Calculated properties

With GGA-PBEsol, we obtain for NaSrHfBiO6 (space group F-43m, No. 216) a volume per atom of 14 Å³ per atom.

Calculations on In3Al2B3P8 (space group P222, No. 16) with MS-B86bl yield a volume per atom of 19 Å³ per atom.

Calculations on Ge3SeTe2 (space group Immm, No. 71) with GGA-PBEsol yield a volume per atom of 24 Å³ per atom.

With HSE, we obtain for MgTi4N5 (space group Immm) a volume per atom of 9 Å³ per atom.

With r²SCAN, we obtain for HgZn4Se4Te (space group R3m, No. 160) a volume per atom of 25 Å³ per atom.

With r²SCAN, we obtain for PbMnWO6 (space group P312, No. 149) a volume per atom of 13 Å³ per atom.

Experimentally, unstrained TiAu (Pm-3m) has a volume of 17.23 Å³/atom (diffraction). Calculations on alpha-TiAu (-1.6% uniaxial strain along [001]) with r2SCAN-L yield a volume per atom of 17 Å³ per atom.

Calculations on Bi2CN2O2 (space group P-3m1, No. 164) (-2.4% biaxial strain in the (10-10) plane) with r²SCAN yield a volume per atom of 15 Å³ per atom.

Calculations on Hf3Mn2Pd (space group P4/mmm, No. 123) (-2% biaxial strain in the (110) plane) with GGA-PBEsol yield a volume per atom of 16 Å³ per atom.

Experimentally, InN (P63mc) has a volume of 15.39 Å³/atom (diffraction). Calculations on wurtzite InN (space group P6_3mc, No. 186) with HSE yield a volume per atom of 15 Å³ per atom.

Calculations on CaTl2Se2O8 (space group R-3m, No. 166) with r²SCAN yield a volume per atom of 16 Å³ per atom.

Calculations on Al2Zr2Se3S3 (space group Pm, No. 6) with r²SCAN yield a volume per atom of 21 Å³ per atom.

With r²SCAN, we obtain for Ni2Cu2Al3 (space group I4mm, No. 107) a volume per atom of 12 Å³ per atom.

Calculations on Mg3Be4STe6 (space group R3m, No. 160) with GGA-PBEsol yield a volume per atom of 25 Å³ per atom.

Calculations on NbSn2S6 (space group C2/m) (-1.5% uniaxial strain along [001]) with r2SCAN+D3(BJ) yield a volume per atom of 22 Å³ per atom.

With GGA-PBEsol, we obtain for Ti3V2N4 (space group C2/m, No. 12) (at 12 GPa) a volume per atom of 9 Å³ per atom.

With r²SCAN, we obtain for La3Ni2N6 (space group I4/mmm) (remark: not the ground state; doubtful) a volume per atom of 14 Å³ per atom.

With PET-OMat-S (machine-learned potential), we obtain for K2PdS2 (space group Cmc2_1, No. 36) a volume per atom of 26 Å³ per atom.

With GGA-PBEsol, we obtain for GdPd2In3 (space group P6/mmm) a volume per atom of 21 Å³ per atom.

Calculations on Ca4ZnPb2 (space group R-3m, No. 166) with HSE yield a volume per atom of 32 Å³ per atom.

With MACE-MPA-0 (machine-learned potential), we obtain for Mn3Ir (space group I4/mmm, No. 139) (-1.2% biaxial strain in the (001) plane) a volume per atom of 12 Å³ per atom.

With r²SCAN, we obtain for MgTcF6 (space group R-3, No. 148) (at 10 GPa) a volume per atom of 11 Å³ per atom.

When Au2Pb (Fd-3m) is measured, the volume is 20.75 Å³/atom (diffraction). With HSE, we obtain for Au2Pb (space group Fm-3m) a volume per atom of 25 Å³ per atom.

Calculations on Rb2AgBr7 (space group I4/mmm, No. 139) with GGA-PBEsol yield a volume per atom of 34 Å³ per atom.

Calculations on Au8Zn2Mg (space group C2/m, No. 12) with PET-MAD-S 1.6 (machine-learned potential) yield a volume per atom of 17 Å³ per atom.

Calculations on NiPdAuZn3 (space group I4/mmm, No. 139) (-0.75% biaxial strain in the (110) plane) with GGA-PBEsol yield a volume per atom of 13 Å³ per atom.

With AM05, we obtain for PaAsSe (space group P4/nmm, No. 129) (remark: doubtful) a volume per atom of 21 Å³ per atom.

Calculations on CaCoGe (space group Pnma) (at 6 GPa) with r²SCAN yield a volume per atom of 16 Å³ per atom.

Calculations on SrFeAl2 (space group Cmcm, No. 63) with GGA-PBEsol (remark: not the ground state) yield a volume per atom of 20 Å³ per atom.

In the lab, TiB (Pnma) shows a volume of 10.67 Å³/atom (diffraction). Calculations on TiB (space group I41/amd) with GGA-PBEsol yield a volume per atom of 10 Å³ per atom.

With HSE12s, we obtain for Nb2GaC (space group R-3m, No. 166) a volume per atom of 14 Å³ per atom.

Measurements on C2H6Cd (P21/c) at ambient pressure find a volume of 11.16 Å³/atom (150 K, diffraction). Calculations on C2H6Cd (space group P2_1/c, No. 14) (at 2 GPa) with optPBE-vdW yield a volume per atom of 9 Å³ per atom.